Computed values

r²SCAN run on cubic perovskite CsPbCl3 finished: volume per atom = 36.4 Å^3/atom; vs expt.: volume = 35.22 Å³/atom (diffraction)
SevenNet-0 (machine-learned potential) run on Ba1 Ca1 Li1 Mg1 Zn2 (#6) finished: volume per atom = 26.5 Å^3/atom
GGA-PBE run on yttrium thallium zinc arsenide Y3TlZnAs4 (#215) finished: volume per atom = 32.7 Å^3/atom
GGA-PBE run on Ag1 P1 S3 (#12) finished: volume per atom = 25.3 Å^3/atom; vs expt.: volume = 21.13 Å³/atom (diffraction)
EAM (force field) run on PdAu7 (Fm-3m) finished: volume per atom = 16.7 Å^3/atom
GGA-PBE run on silver bismuth sulfide AgBiS2 (#166) finished: volume per atom = 22.6 Å^3/atom; vs expt.: AgBiS2 (P-3m1): volume = 22.79 Å³/atom (diffraction)
MACE-MPA-0+D3(BJ) (machine-learned potential) run on rutile GeO2 finished: volume per atom = 9.6 Å^3/atom; vs expt.: volume = 9.26 Å³/atom (diffraction)
PET-OMat-S (machine-learned potential) run on Al2 As1 N1 (#115) finished: volume per atom = 16.0 Å^3/atom
PET-OMat-S (machine-learned potential) run on orthorhombic perovskite NaSbO3 finished: volume per atom = 11.8 Å^3/atom; vs expt.: volume = 11.21 Å³/atom (diffraction)
GGA-PBE run on L11 NiCu (#166) finished: volume per atom = 11.3 Å^3/atom
r²SCAN run on GaAlNAs (P3m1) finished: volume per atom = 16.5 Å^3/atom
PBE+D3(BJ) run on P4SeS5 (Cm) finished: volume per atom = 19.1 Å^3/atom
PBE+D3(BJ) run on tungsten titanium molybdenum sulfide WTiMoS6 (#8) finished: volume per atom = 17.4 Å^3/atom
PBE+D3(BJ) run on Bi1 S1 Sb1 Te2 (#160) finished: volume per atom = 29.4 Å^3/atom
SevenNet-0 (machine-learned potential) run on lead tin telluride PbSnTe2 (#166) finished: volume per atom = 34.1 Å^3/atom
LDA+U run on Ag1 Na1 O6 Rb2 Ti2 (#5) finished: volume per atom = 14.5 Å^3/atom